Task: estimate the r2SCAN meta-GGA result for orthorhombic La2Ni2Al in Immm.
Answer: bulk modulus B 73 GPa

Q: What does r²SCAN+rVV10 give for tetragonal TiTe4 in P4/mcc?
A: The bulk modulus B is 34 GPa.

Task: estimate the r2SCAN meta-GGA result for KB4C2N3 in Amm2.
Answer: bulk modulus B 94 GPa

Task: estimate the r2SCAN meta-GGA result for quadruple perovskite CaCu3Ti4O12.
Answer: bulk modulus B 228 GPa
In experiments on it, the bulk modulus is 212 GPa (powder, energy-dispersive X-ray diffraction to 46 GPa at room temperature).

Task: estimate the r2SCAN meta-GGA result for tetragonal SrPd2As2 in P4/mmm.
Answer: bulk modulus B 75 GPa

Task: estimate the r²SCAN+rVV10 result for monoclinic NiMnF8 in P2/c.
Answer: bulk modulus B 45 GPa

Task: estimate the r2SCAN meta-GGA result for MoSn15Ge16Si31As in P1.
Answer: bulk modulus B 72 GPa

Task: estimate the r2SCAN meta-GGA result for tetragonal Ni2Pd4Pt3 in I4/mmm.
Answer: bulk modulus B 213 GPa

Task: estimate the r2SCAN meta-GGA result for Lu8Al7SbO24 in P-1.
Answer: bulk modulus B 206 GPa

Q: What does r2SCAN meta-GGA give for RbRhTe2 in R-3m?
A: The bulk modulus B is 45 GPa.

Task: estimate the r2SCAN meta-GGA result for TiMnAl in P3m1.
Answer: bulk modulus B 97 GPa

Q: What does r2SCAN meta-GGA give for cubic Rh5Cu3Be8 in Pm-3m?
A: The bulk modulus B is 197 GPa.

Q: What does r²SCAN+rVV10 give for K12(AsO5)(AsO4)3 in P1?
A: The bulk modulus B is 35 GPa.

Task: estimate the r2SCAN meta-GGA result for orthorhombic SrPoO3 in Pna21.
Answer: bulk modulus B 53 GPa

Q: What does r2SCAN meta-GGA give for orthorhombic Ti3C2N in Immm?
A: The bulk modulus B is 276 GPa.

Task: estimate the r²SCAN+rVV10 result for cubic Zn3Ga10As4Te12 in P-43n.
Answer: bulk modulus B 46 GPa